Computed values

Crystal	Space group	Functional	Volume [Å³ per atom]	lab value
Rh$_{3}$Ta	R-3m, no. 166	DFT-HSE06	14	Rh3Ta (Pm-3m): volume = 14.38 Å³/atom (diffraction)
AgPdRhTa	Pmmm, no. 47	PET-MAD-S 1.6 (machine-learned potential)	16	-